{"compound": "Sc3Si5", "space_group": "P1, triclinic", "system": "neutral Si vacancy defect (3-fold site), 32-atom cell", "method": "HSE", "near-Fermi-level density of states (DOS, window half-width ≈ 0.4 eV) [states/eV per atom]": 0.313}
{"compound": "Ir2Al3", "space_group": "P-3m1, trigonal", "method": "GGA-PBEsol", "near-Fermi-level density of states (DOS, window half-width ≈ 0.4 eV) [states/eV per atom]": 0.481}
{"compound": "Sc2Sn3Bi", "space_group": "I4_1/amd, tetragonal", "system": "neutral native Sc interstitial, 24-atom cell", "method": "OFR2", "near-Fermi-level density of states (DOS, window half-width ≈ 0.4 eV) [states/eV per atom]": 0.508}
{"compound": "MnWO4", "space_group": "P-1", "system": "Cr substituting for Mn, 1 in 6", "method": "GGA-PBEsol", "near-Fermi-level density of states (DOS, window half-width ≈ 0.4 eV) [states/eV per atom]": 0.249, "spin polarization near the Fermi level [%]": 13.95, "total magnetization of the cell [μ_B]": 1.688, "maximum spin magnetic moment on a single atom [μ_B]": 3.898}
{"compound": "TiW2Mn", "space_group": "F-43m", "system": "Cr substituting for Mn, 1 in 8", "method": "r²SCAN", "near-Fermi-level density of states (DOS, window half-width ≈ 0.4 eV) [states/eV per atom]": 0.682}
{"compound": "GeSiC", "space_group": "P1, triclinic", "system": "neutral Si-on-Ge antisite (site 1 of 4), 48-atom cell", "method": "HISS", "near-Fermi-level density of states (DOS, window half-width ≈ 0.4 eV) [states/eV per atom]": 0.088}
{"compound": "Mg3AuZn8", "space_group": "Cm", "system": "neutral Mg vacancy (next to 3 Au, 1 Mg and 12 Zn), 36-atom cell", "method": "HSE", "near-Fermi-level density of states (DOS, window half-width ≈ 0.4 eV) [states/eV per atom]": 0.215}
{"compound": "BaCuZn2", "space_group": "R-3m, rhombohedral", "method": "BEEF-vdW", "near-Fermi-level density of states (DOS, window half-width ≈ 0.4 eV) [states/eV per atom]": 0.659}
{"compound": "LaPd8In2", "space_group": "P-1", "method": "N12", "near-Fermi-level density of states (DOS, window half-width ≈ 0.4 eV) [states/eV per atom]": 0.419}
{"compound": "VCrPd14", "space_group": "P4/mmm, tetragonal", "system": "neutral Pd vacancy defect (site 5 of 5), 32-atom cell", "method": "HSE12s", "near-Fermi-level density of states (DOS, window half-width ≈ 0.4 eV) [states/eV per atom]": 0.496, "spin polarization near the Fermi level [%]": 45.29, "maximum spin magnetic moment on a single atom [μ_B]": 3.678}
{"compound": "Au2Ag7", "space_group": "P-31m, trigonal", "system": "Ni-on-Au substitution, 16.7% Ni", "method": "GGA-PBEsol", "remark": "doubtful", "near-Fermi-level density of states (DOS, window half-width ≈ 0.4 eV) [states/eV per atom]": 0.290}
{"compound": "Hf4SiP", "space_group": "P4/mcc", "system": "V substituting for Hf, 1 in 16", "method": "r²SCAN", "near-Fermi-level density of states (DOS, window half-width ≈ 0.4 eV) [states/eV per atom]": 0.417}
{"compound": "A15 V3Ni", "system": "Bi-on-Ni substitution, 1 in 8", "method": "GGA-PBEsol", "near-Fermi-level density of states (DOS, window half-width ≈ 0.4 eV) [states/eV per atom]": 1.311}
{"compound": "TiNi3Si4", "space_group": "Pmc21", "method": "HISS", "near-Fermi-level density of states (DOS, window half-width ≈ 0.4 eV) [states/eV per atom]": 0.272}
{"compound": "Mg4RhNi", "space_group": "I422, tetragonal", "system": "neutral Mg vacancy defect, 24-atom cell", "method": "GGA-PBEsol", "near-Fermi-level density of states (DOS, window half-width ≈ 0.4 eV) [states/eV per atom]": 0.512}
{"compound": "Zr3Ti3GaSb2", "space_group": "P-62m, hexagonal", "system": "Hf-on-Ti substitution, 16.7% Hf", "method": "DFT-LDA", "near-Fermi-level density of states (DOS, window half-width ≈ 0.4 eV) [states/eV per atom]": 0.624}
{"compound": "FeSn2", "space_group": "I4/mcm, tetragonal", "method": "rVV10", "remark": "not the ground state", "near-Fermi-level density of states (DOS, window half-width ≈ 0.4 eV) [states/eV per atom]": 0.602, "spin polarization near the Fermi level [%]": -27.64, "maximum spin magnetic moment on a single atom [μ_B]": 1.491, "experiment": "ordered moment = 1.7 μB (for Fe, at 5 K)"}
{"compound": "MgScAu4Al2", "space_group": "R-3m, rhombohedral", "method": "HISS", "near-Fermi-level density of states (DOS, window half-width ≈ 0.4 eV) [states/eV per atom]": 0.312}
{"compound": "TaMo4", "space_group": "I4/mmm", "system": "Nb substituting for Mo (8-fold site), 1 in 20", "method": "BEEF-vdW", "remark": "doubtful: the average over energy may be far from the value at the Fermi level itself, and can even change the other way", "near-Fermi-level density of states (DOS, window half-width ≈ 0.4 eV) [states/eV per atom]": 0.491}
{"compound": "Mg2Au4Sn", "space_group": "C2/m, monoclinic", "system": "neutral Mg-on-Sn antisite, 42-atom cell", "method": "GGA-PBEsol", "near-Fermi-level density of states (DOS, window half-width ≈ 0.4 eV) [states/eV per atom]": 0.304}
{"compound": "Mg3Sc3CuGe2", "space_group": "P31m, trigonal", "system": "Pb-on-Ge substitution, 1 in 6", "method": "r²SCAN-L", "near-Fermi-level density of states (DOS, window half-width ≈ 0.4 eV) [states/eV per atom]": 0.482}
{"compound": "Ta3W2Mo", "space_group": "P4/mmm, tetragonal", "method": "LAK", "near-Fermi-level density of states (DOS, window half-width ≈ 0.4 eV) [states/eV per atom]": 0.759}
{"compound": "MoNi2Si2", "space_group": "P4/mbm, tetragonal", "method": "optB86b-vdW", "near-Fermi-level density of states (DOS, window half-width ≈ 0.4 eV) [states/eV per atom]": 0.263}
{"compound": "Sc2IrAl", "space_group": "Fm-3m, cubic", "system": "Hf-on-Sc substitution, 1 in 16", "method": "r²SCAN", "near-Fermi-level density of states (DOS, window half-width ≈ 0.4 eV) [states/eV per atom]": 0.363}
{"compound": "YCo2P2", "space_group": "P4/nmm", "system": "Ru substituting for Co (4-fold site), 1 in 16", "method": "r²SCAN", "remark": "doubtful", "near-Fermi-level density of states (DOS, window half-width ≈ 0.4 eV) [states/eV per atom]": 0.433, "spin polarization near the Fermi level [%]": 3.60, "total magnetization of the cell [μ_B]": 2.801, "maximum spin magnetic moment on a single atom [μ_B]": 0.802}
{"compound": "V2GaC MAX phase", "method": "HSE", "near-Fermi-level density of states (DOS, window half-width ≈ 0.4 eV) [states/eV per atom]": 0.401}
{"compound": "YRe4Si2", "space_group": "P4_2/mnm, tetragonal", "method": "HSE12s", "near-Fermi-level density of states (DOS, window half-width ≈ 0.4 eV) [states/eV per atom]": 0.361}
{"compound": "ZrCoSi", "space_group": "Pnma, orthorhombic", "system": "Ga-on-Si substitution, 1 in 8", "method": "SG4", "near-Fermi-level density of states (DOS, window half-width ≈ 0.4 eV) [states/eV per atom]": 0.716}
{"compound": "alpha-Ti", "space_group": "P63/mmc", "method": "DFT-LDA", "near-Fermi-level density of states (DOS, window half-width ≈ 0.4 eV) [states/eV per atom]": 1.396}
{"compound": "Zr3IrRhNiAl3", "space_group": "P3, trigonal", "system": "neutral Al-on-Zr antisite, 27-atom cell", "method": "DFT-LDA", "near-Fermi-level density of states (DOS, window half-width ≈ 0.4 eV) [states/eV per atom]": 0.557}
{"compound": "TaW2S5Se", "space_group": "Cm", "system": "P substituting for S (site 3 of 3), 5% P", "method": "r²SCAN+D3(BJ)", "near-Fermi-level density of states (DOS, window half-width ≈ 0.4 eV) [states/eV per atom]": 0.386}
{"compound": "ScCoFeSi2", "space_group": "I-4m2, tetragonal", "system": "Os-on-Fe substitution, 1 in 5", "method": "GGA-PBEsol", "near-Fermi-level density of states (DOS, window half-width ≈ 0.4 eV) [states/eV per atom]": 0.617}